Simulation summary

formula	space group	case	method	remark	result	experiment
C₂₈H₂₆Pb₂	P1̄	-	SevenNet-0+D3(BJ) (machine-learned potential)	-	lowest zone-center optical phonon frequency (negative if imaginary) 19.57 cm^-1	-
La2Rh4FeSb3	P-4m2	on the lattice of La2Rh4FeAs3	rMGGAC	-	near-Fermi-level density of states (DOS, window half-width ≈ 0.2 eV) 0.528 states/eV per atom; electron spin polarization in an energy window around EF -26.27 %; largest on-site spin moment 3.092 μ_B	-
Se	C222₁	uniaxially strained by -0.5% along [100]	DFT-LDA	-	calculated smallest valence-to-conduction band gap at the same k-point 1.143 eV	unstrained Se (P3221): smallest direct gap 1.95 eV (at an unstated temperature)
Na₂CrO₄	R3̄	+0.5% isotropic strain within the (0001) plane	HSE06 hybrid DFT	-	calculated band gap Eg 4.41 eV	-
IrCoNi2Al4	I4mm	-	r2SCAN meta-GGA	-	near-Fermi-level density of states (DOS, window half-width ≈ 0.2 eV) 0.516 states/eV per atom; shear modulus (VRH average) 71.97 GPa; modulus of elasticity (Hill average) 192.4 GPa; elastic modulus C11 330.4 GPa; elastic modulus C12 74.54 GPa; elastic modulus C13 185.5 GPa	-
Ag₃Cu₃Pt	Cmcm	+0.5% isotropic strain within the (100) plane	PET-OMat-S (machine-learned potential)	-	E_strain 0.280 meV/atom; average in-plane stress (σxx + σyy)/2 (tensile > 0) 0.601 GPa	-
Ni₃CdAl₂	P4/mmm	-	HSE06 hybrid DFT	doubtful: it includes the strain energy of another functional's geometry	formation energy per atom -0.51 eV/atom	-
InGa₃Al₃Sb₇	R3m	-	r2SCAN meta-GGA	-	average volume per atom 30.0 Å3/atom	-
Nb₅Mo	Cmmm	-	GGA-PBEsol	-	near-Fermi-level density of states (DOS, window half-width ≈ 0.2 eV) 1.235 states/eV per atom	-
C₈H₂I₄O₄	C2/m	under 4.5 GPa	DFT-LDA	-	hole effective mass mh* harmonically averaged over directions 0.654 m₀	-
SrAgO₂	Cmmm	-	GGA-PBEsol	-	near-Fermi-level density of states (DOS, window half-width ≈ 0.2 eV) 0.177 states/eV per atom	-
CsCl-type MnV	-	-	PET-OMat-S (machine-learned potential)	-	bulk modulus K 222 GPa	-
In₃Ga₄P₃Sb₄	R3m	uniaxially strained by +1.5% along [0001]	r2SCAN meta-GGA	-	E_strain 2.101 meV/atom; uniaxial stress (tension positive) 1.648 GPa	-
ZnB₂SiO₆	R3̄	-	GGA-PBEsol	-	formation energy per atom -2.36 eV/atom	-
α-CF₄	-	-	r2SCAN meta-GGA	doubtful: it includes the strain energy of another functional's geometry	formation energy per atom -2.01 eV/atom	-
Nb3In	P4/mmm	-	rev-vdW-DF2	-	bulk modulus K 145 GPa	-